{"compound": "Mo2TaB2", "space_group": "P4/mbm", "system": "+1.6% (001) biaxial strain", "method": "HISS", "V/N [A^3/atom]": 11.8}
{"compound": "C22H32Se4", "space_group": "P-1", "system": "in the unit cell of C22H32S4", "method": "SCAN+rVV10", "remark": "doubtful", "CBM effective mass [m0]": 3.71}
{"compound": "hexagonal barium titanium selenide", "system": "[0001] axis strained uniaxially by -1%", "method": "r2SCAN meta-GGA", "lattice parameter along the a axis [Å]": 7.096, "unit-cell parameter c [Å]": 5.995, "density ρ [g/cm3]": 5.362, "mean NN distance [Å]": 2.753, "min. Ba–1NN distance [Å]": 3.548, "maximum distance from Ba to its first-shell neighbors [Å]": 3.619, "experiment": "unstrained BaTiSe3 (2H-BaNiO3 type, P63/mmc): a = 7.054, c = 6.033 Å"}
{"compound": "elpasolite GaKCs2F6", "system": "[001] axis strained uniaxially by +1%", "method": "HSE06 hybrid DFT", "CBM effective mass [m0]": 0.47}
{"compound": "Mo3Te4", "space_group": "R-3", "system": "-0.8% biaxial strain in the (11-20) plane", "method": "r2SCAN0", "V/N [A^3/atom]": 25.7, "experiment": "unstrained Mo3Te4 (R-3): volume 24.94 Å³/atom (293 K, diffraction)"}
{"compound": "ZnTi2N", "space_group": "R-3m", "system": "[1-100] axis strained uniaxially by +1.6%", "method": "r2SCAN meta-GGA", "electronic density of states near the Fermi level (within about 0.2 eV) [states/eV per atom]": 0.582, "mean magnitude of the group velocity on the Fermi surface [10⁵ m/s]": 3.115, "strain energy E_s [meV/atom]": 2.272, "uniaxial tensile stress (negative in compression) [GPa]": 3.676}
{"compound": "Ni3Ir5", "space_group": "I-4m2", "system": "-0.8% (001) biaxial strain", "method": "TM", "electronic density of states near the Fermi level (within about 0.2 eV) [states/eV per atom]": 1.574}
{"compound": "V2FeTeS5", "space_group": "Cm", "method": "DFT-LDA", "net spin moment [μ_B/atom]": 0.20}
{"compound": "In3Al4As4Bi3", "space_group": "R3m", "system": "at 1 GPa", "method": "r2SCAN meta-GGA", "calculated band gap [eV]": 0.00}
{"compound": "GaPtZr4", "space_group": "I422", "method": "DFT-LDA", "electronic density of states near the Fermi level (within about 0.2 eV) [states/eV per atom]": 1.071}
{"compound": "Pb5CoGd", "space_group": "P4/mmm", "method": "HSE06 hybrid DFT", "electronic density of states near the Fermi level (within about 0.2 eV) [states/eV per atom]": 0.480, "spin polarization ratio near the Fermi energy [%]": -11.73, "highest spin moment of any atom [μB]": 7.209}
{"compound": "BaMoSe3", "space_group": "P63/mmc", "system": "at 4 GPa", "method": "AM05", "net spin moment [μ_B/atom]": 0.25}
{"compound": "GeMnSe4", "space_group": "C2/m", "method": "r2SCAN+rVV10", "avg. NN distance at the Ge site (6 neighbors) [Å]": 2.547}
{"compound": "CoZrLiSi", "space_group": "P4_2/mmc", "method": "r2SCAN meta-GGA", "calculated band gap [eV]": 0.00}
{"compound": "CoV5Ge2", "space_group": "P-4m2", "system": "in the unit cell of V5CoSi2", "method": "r2SCAN-L", "electronic density of states near the Fermi level (within about 0.2 eV) [states/eV per atom]": 0.760}
{"compound": "In2S2Se", "space_group": "R-3m", "system": "in the unit cell of Sb2S2Se", "method": "rev-vdW-DF2", "arithmetic mean of the Voigt and Reuss shear moduli [GPa]": 15.83, "modulus of elasticity (Hill average) [GPa]": 37.51, "C11 [GPa]": 89.40, "C12 [GPa]": 27.33, "C13 [GPa]": 5.13}
{"compound": "Li2CaMgF6", "space_group": "R3", "method": "vdW-DF", "formation energy [eV atom⁻¹]": -3.65}
{"compound": "CeIn2", "space_group": "Cmmm", "method": "r2SCAN+SOC", "electronic density of states near the Fermi level (within about 0.4 eV) [states/eV per atom]": 1.289, "highest spin moment of any atom [μB]": 1.011, "maximum on-site orbital magnetic moment (absolute value) [μB]": 0.251}
{"compound": "Ti2Sr2Sb2OF2", "space_group": "I4/mmm", "system": "-1% (001) biaxial strain", "method": "BLYP", "electronic density of states near the Fermi level (within about 0.2 eV) [states/eV per atom]": 0.420}
{"compound": "Cu2Ni3", "space_group": "R-3m", "method": "r2SCAN meta-GGA", "net spin moment [μ_B/atom]": 0.40}
{"compound": "Ag3Pd8", "space_group": "C2/m", "method": "r2SCAN meta-GGA", "density ρ [g/cm3]": 11.39, "mean NN distance [Å]": 2.778, "lattice parameter along the a axis [Å]": 8.939, "unit-cell edge length b [Å]": 3.962, "unit-cell parameter c [Å]": 9.988, "conventional unit cell angle β [degrees]": 104.5}
{"compound": "Al2Mn3PdZr2", "space_group": "P3m1", "system": "moments aligned ferromagnetically", "method": "r2SCAN meta-GGA", "lattice parameter along the a axis [Å]": 4.332, "unit-cell parameter c [Å]": 8.543, "density ρ [g/cm3]": 6.070, "mean NN distance [Å]": 2.640}
{"compound": "Bi2SrO4", "space_group": "C2/m", "system": "P = 1 GPa", "method": "rev-vdW-DF2", "CBM effective mass [m0]": 0.45}
{"compound": "FeCo2Ni9", "space_group": "P4/mmm", "system": "at 4 GPa", "method": "DFT (PBEsol)", "shear sound speed (polycrystalline) [km s⁻¹]": 3.544, "Debye temperature from elastic wave velocities [K]": 541.8}
{"compound": "Sc2CoAl", "space_group": "P4/mmm", "method": "PBEsol+SOC", "electronic density of states near the Fermi level (within about 0.2 eV) [states/eV per atom]": 0.533, "highest spin moment of any atom [μB]": 0.729, "maximum on-site orbital magnetic moment (absolute value) [μB]": 0.036}
{"compound": "NaAlSiO4", "space_group": "C2", "method": "SevenNet-l3i5 (machine-learned potential)", "V/N [A^3/atom]": 13.8, "experiment": "NaAlSiO4 (P32): volume 13.44 Å³/atom (300 K, diffraction)"}
{"compound": "SnZn2Se4", "space_group": "I-42m", "method": "DFT (PBEsol)", "bulk modulus B_0 [GPa]": 36}
{"compound": "BaCaTi2O6", "space_group": "Amm2", "method": "PBE0", "calculated band gap [eV]": 4.25}
{"compound": "In2Ga2Te3S", "space_group": "Cmcm", "method": "HSE12s", "remark": "doubtful: it includes the strain energy of another functional's geometry", "energy per atom referenced to the Fmm2 atomic arrangement [meV/atom]": 3.536}
{"compound": "C6H6F8O6", "space_group": "C2/c", "system": "at 2 GPa", "method": "HSE06+D3(BJ)", "calculated direct gap E_g,dir [eV]": 6.618}
{"compound": "Pb2Cd2SnS5", "space_group": "I4mm", "system": "+1% biaxial strain in the (110) plane, other dimensions held", "method": "HSE06 hybrid DFT", "calculated direct gap E_g,dir [eV]": 1.074, "strain energy E_s [meV/atom]": 1.089, "average in-plane normal stress (+ tensile, − compressive) [GPa]": 0.882}
{"compound": "ZrMgSi2O7", "space_group": "C2", "method": "rigid-ion Morse (force field)", "remark": "without LO-TO splitting", "top zone-centre optical mode [1/cm]": 1024}